rhombohedral lead molybdenum sulfide (R3̄, No. 148); DFT-r2SCAN; mean atomic volume: 19 Å3/atom; vs experimental value: volume = 18.63 Å³/atom (diffraction)
barite-type strontium tetrafluoroberyllate; DFT-r2SCAN; mean atomic volume: 12 Å3/atom
BaAcAl6 (Amm2); DFT-r2SCAN; mean atomic volume: 25 Å3/atom
RbAl(SeO3)2 (R-3m); DFT-r2SCAN; mean atomic volume: 15 Å3/atom